compound & symmetry & system & functional & result & experiment \\
\hline
scheelite-type LuVO4 & I41/a & Ir substituting for V, 1 in 4 & CAM-B3LYP & calculated maximum bandgap in the neighbourhood of the Fermi energy 5.018 eV; calculated electronic gap between occupied and empty levels 5.018 eV; net spin magnetic moment per cell 2 μ_B; maximum spin magnetic moment on a single atom 1.191 μ_B & undoped LuVO4 (I41/amd): band gap 3.76 eV (optical absorption) \\
InCdBr$_{3}$ & Pnma & - & rMS-RPBEl & calculated maximum bandgap in the neighbourhood of the Fermi energy 2.617 eV; calculated electronic gap between occupied and empty levels 2.617 eV & - \\
GeSe2 & I-42d & Cr substituting for Ge, 1 in 10 & LDA & calculated maximum bandgap in the neighbourhood of the Fermi energy 0.337 eV; calculated electronic gap between occupied and empty levels 0.337 eV & undoped GeSe2 (P21/c): band gap 2.74 eV (at an unstated temperature) \\
Hf5ZrN4O6 & Cm & - & HSE06 & calculated maximum bandgap in the neighbourhood of the Fermi energy 4.280 eV; calculated electronic gap between occupied and empty levels 4.280 eV & - \\